1. NaAgO₂ (space group C2/m): vdW-DF-C09 atomic volume 13 A^3/atom
2. hafnium titanate (HfTiO₄) (space group I-4m2): DFT-PBEsol computed bandgap energy 2.3 eV [experimental value: HfTiO4 (orthorhombic, Pbcn): optical gap 3.42 eV (film, annealed, indirect allowed transition, XPS Hf:Ti 0.38:0.62, optical absorption)]
3. Na₂HgGeO₄ (space group Pmm2): DFT-PBE formation energy from the elements -1.1 eV atom⁻¹
4. HfCo₆Ge₆ (space group P6/mmm), [1-100] axis strained uniaxially by -2.4%: SevenNet-l3i5 (machine-learned potential) strain energy 4.016 meV per atom, uniaxial stress (tension positive) -4.100 GPa
5. NiAs-type titanium(II) sulfide: DFT (r2SCAN) electronic density of states near the Fermi level (within about 0.2 eV) 0.631 states/eV per atom, mean Fermi velocity ⟨v_F⟩ 2.706 10⁵ m/s
6. Li2Ba2Cd3Sn3 (space group Cm): PET-OMAD-S (machine-learned potential) G_H 17.73 GPa, VRH Young's modulus 45.26 GPa
7. sodium manganese trifluoride (NaMnF₃) (space group Pm-3m): MACE-MPA-0 (machine-learned potential) (remark: not the ground state) atomic volume 15 A^3/atom [experimental value: NaMnF3 (Pnma): volume 12.76 Å³/atom (diffraction)]
8. Sc₃Al₂InN₆ (space group C2/m): DFT-PBE computed smallest direct gap 0.834 eV
9. In₃GaTeSe₃ (space group P3m1), at 1 GPa: PET-OMat-S+D3(BJ) (machine-learned potential) atomic volume 29 A^3/atom
10. Mg₂STe (space group Cm): DFT (LDA) computed bandgap energy 1.4 eV
11. ZrNb3C2N2 (space group P-3m1), P-3m1 order with 25% unlike pairs: LAK electronic density of states near the Fermi level (within about 0.4 eV) 0.335 states/eV per atom
12. α-molybdenum disilicide (space group I4/mmm): DFT-PBE electronic density of states near the Fermi level (within about 0.2 eV) 0.084 states/eV per atom
13. Ag₂ZnC₄N₄S₄ (space group C2/c), +1.5% axial strain along [100] at fixed cross-section: DFT-PBEsol m_e* 1.24 m0
14. NaCuI₂ (space group R-3m): DFT (r2SCAN) m_e* 0.41 m0
15. cubic perovskite BiAlO3 (space group Pm-3m), at 2 GPa: DFT-PBEsol lowest optical phonon frequency at Γ (imaginary shown as negative) -160.4 cm⁻¹, mean high-frequency relative permittivity 8.120, zero-frequency electronic refractive index (directional average) 2.849, signed birefringence (n_ε − n_ω) 0.000
16. HfZrTi₂Se₈ (space group Pmm2), shear strain of +5.4% between the [100] and [010] directions: PET-MAD-S 1.6+D3(BJ) (machine-learned potential) strain energy 7.282 meV per atom, shear stress component 1.757 GPa
17. TaPdGe (space group P4/nmm): DFT (LDA) (remark: doubtful: it includes the strain energy of another functional's geometry) formation energy from the elements -0.2 eV atom⁻¹
18. In₄Al₂B₂Sb₃As₅ (space group Amm2), shear strain of +2.25% between the [100] and [010] directions: DFT (r2SCAN) strain energy 0.947 meV per atom, shear stress component 0.534 GPa
19. Ga₅AlP₆ (space group C222), (001) in-plane biaxial strain of +2.4%: DFT-PBEsol lowest optical phonon frequency at Γ (imaginary shown as negative) 95.52 cm⁻¹
20. SnGe3Te4 (space group C2/m): PET-OMAD-S (machine-learned potential) (remark: without LO-TO splitting) highest optical phonon frequency at Γ 150 cm⁻¹
21. rubidium antimonide (Rb₃Sb) (space group Fm-3m), at 2 GPa: PBE+D3 atomic volume 38 A^3/atom
22. PbSi₃C₃Sn (space group P3m1): rVV10 atomic volume 16 A^3/atom
23. HfTa₂Nb₃C₆ (space group Cm), (100) in-plane biaxial strain of -1.5%: PET-MAD-S 1.6 (machine-learned potential) strain energy 6.582 meV per atom, average in-plane stress (tensile positive) -6.233 GPa
24. α-B (space group R-3m), +1.5% uniaxial strain along [1-100]: DFT (r2SCAN) average lateral strain -0.198 %